formula & symmetry & case & functional & remark & result & expt. \\
\hline
NaSr$_2$O$_6$At & Fm$\bar{3}$m, No. 225 & - & DFT (PBEsol) & - & m$_e$* 0.42 m_0 & - \\
Ti$_4$CSb$_2$P & P$\bar{3}$m1, No. 164 & - & SCAN+rVV10 & - & density of electronic states g(E) within roughly 0.4 eV on either side of the Fermi level 0.596 states/eV per atom & - \\
Ta$_2$CoAl$_3$ & P6$_3$/mmc, No. 194 & - & HSE03 & - & density of electronic states g(E) within roughly 0.4 eV on either side of the Fermi level 0.543 states/eV per atom & - \\
MgY$_2$Ga$_2$ & P4/mbm, No. 127 & (1 0 0) surface plane, 3.7 Å film & vdW-DF3-opt2 & - & computed bandgap 0.00 eV & - \\
Ba2SrSb2 & P-3m1 & (11-20) surface, 8.6 Å film & hybrid DFT (HSE06) & - & computed bandgap 0.88 eV & - \\
Mg$_2$TaN$_3$ & C2/c, No. 15 & (1 1 0) surface plane, 5.0 Å film & HLE17 & - & EA 2.92 eV & - \\
B20 NiSi & P2$_1$3, No. 198 & vanadium at the Si position, 1 in 16 & PET-MAD-S 1.6 (machine-learned potential) & - & energy of substitution -0.86 eV & - \\
YPdGe$_2$ & C2/m, No. 12 & $\mathrm{Au_{Pd}}$ defect, 1 in 8 & r²SCAN+rVV10 & doubtful: the cells may differ in a second way, such as a distortion that only some of them made, so their differences needn't come from the stated change & density of electronic states g(E) within roughly 0.4 eV on either side of the Fermi level 0.309 states/eV per atom & - \\
hexagonal GaTe & - & $\mathrm{Cd_{Te}}$ defect, 1 in 16 & PET-OMat-S+D3(BJ) (machine-learned potential) & - & energy of substitution 2.15 eV & - \\
VSb$_2$Se$_4$ & C2/m, No. 12 & $\mathrm{Vac_{V}}^{0}$ defect (site 2 of 2), 28-atom cell & r²SCAN+rVV10 & - & net spin magnetisation per cell 7.011 Bohr magnetons; highest spin magnetic moment among all atomic sites 2.499 Bohr magnetons & - \\
HfTaVC2 & R3m & - & HISS & doubtful: the average over energy may be far from the value at the Fermi level itself, and can even change the other way & density of electronic states g(E) within roughly 0.4 eV on either side of the Fermi level 0.322 states/eV per atom & - \\
HfZr2N & Cmc21 & (100) surface, 8.0 Å film & vdW-DF3-opt1 & - & work function φ 3.31 eV & - \\
CaAs$_2$ & Pnma, No. 62 & (0 0 1) surface plane, 10.4 Å film & mBEEF & - & work function φ 3.66 eV & - \\
Sc6Si2Te3Se & P-1 & neutral Te vacancy (site 2 of 2), 36-atom cell, from the pure elements & DFT (r2SCAN) & - & E$_{form}$ 3.77 eV & - \\
W$_2$B$_3$ & Imm2, No. 44 & - & DFT (r2SCAN) & - & density of electronic states g(E) within roughly 0.4 eV on either side of the Fermi level 0.256 states/eV per atom & - \\
Nb$_4$W$_5$ & I4/mmm, No. 139 & (1 0 0) surface plane, 4.8 Å film & DFT (LDA) & - & density of electronic states g(E) within roughly 0.2 eV on either side of the Fermi level 1.397 states/eV per atom & - \\
TaRh5Ga4 & P4/mmm & - & HSEsol & - & computed bandgap 0.00 eV & - \\
Sc$_4$TiIr$_5$ & P4/mmm, No. 123 & - & DFT (PBEsol) & - & density of electronic states g(E) within roughly 0.4 eV on either side of the Fermi level 0.459 states/eV per atom & - \\
SrCaAg & C2/m, No. 12 & - & MS-PBEl & doubtful: it includes the strain energy of another functional's geometry & heat of formation -0.22 eV atom⁻¹ & - \\
Ta2Pd9Zn & P4/mmm & - & DFT (PBEsol) & doubtful & density of electronic states g(E) within roughly 0.4 eV on either side of the Fermi level 0.443 states/eV per atom & - \\
chalcopyrite ZnGeAs2 & I-42d & Fe substituting for Zn, 1 in 8 & HSE12s & - & computed widest band gap in the vicinity of the Fermi level 1.085 eV; computed occupied-unoccupied gap 1.085 eV; net spin magnetisation per cell 4 Bohr magnetons; highest spin magnetic moment among all atomic sites 3.642 Bohr magnetons & undoped ZnGeAs2 (chalcopyrite, I-42d): band gap 1.15 eV (300 K) \\
perovskite CaPbO$_3$ & - & (0 0 1) surface plane, 5.7 Å film & DFT (r2SCAN) & - & computed bandgap 1.40 eV & - \\
Zn2GaPN4 & I-4 & (100) surface, 4.5 Å film & hybrid DFT (HSE06) & - & ionization energy 6.09 eV & - \\
PbSbO$_2$I & P2$_1$/m, No. 11 & (0 1 0) surface plane, 10.6 Å film & hybrid DFT (HSE06) & - & computed lowest direct band-gap energy E$_{dir}$ 3.345 eV & bulk PbSbO2I (alloy, I4/mmm): band gap 2.48 eV (UV/Vis diffuse reflectance) \\
ordered AgBTe$_{0.25}$S$_{0.25}$Se$_{1.5}$ & P1, No. 1 & - & evGW0@PBEsol & - & median of the optical transition energies 5.492 eV & - \\
Ag$_2$S & P2$_1$2$_1$2$_1$, No. 19 & (0 0 1) surface plane, 7.1 Å film & PBEsol+D3 & - & EA 4.53 eV & Ag2S (P21/c): electron affinity 3.66 eV \\
YInSe2 & R3m & (11-20) surface, 8.1 Å film & r²SCAN+SOC & doubtful: it includes the strain energy of another functional's geometry & E$_{surf}$ 0.54 J/m² & - \\
Cr$_2$AgS$_4$ & C2/m, No. 12 & (0 0 1) surface plane, 15.8 Å film & DFT (PBEsol) & - & work function φ 5.12 eV & - \\
EuHBr & P4/nmm, No. 129 & (1 0 0) surface plane, 4.1 Å film & PBEsol+SOC & - & EA 2.96 eV & - \\
Hf$_2$PtSe$_4$Te$_2$ & - & $\mathrm{Te_{Se}}^{0}$ defect (site 2 of 4) in a sheet, 27-atom cell, from the pure elements & r²SCAN+rVV10+SOC & doubtful: it includes the strain energy of another functional's geometry & E$_{form}$ 0.74 eV & - \\
Ga4P3As & Cmc21 & Ge substituting for As, 1 in 4 & MACE-MPA-0+D3(BJ) (machine-learned potential) & - & energy of substitution 0.97 eV & - \\
La$_5$FeAg$_2$ & Pbam, No. 55 & (0 1 0) surface plane, 18.3 Å film & hybrid DFT (HSE06) & - & density of electronic states g(E) within roughly 0.2 eV on either side of the Fermi level 0.829 states/eV per atom & - \\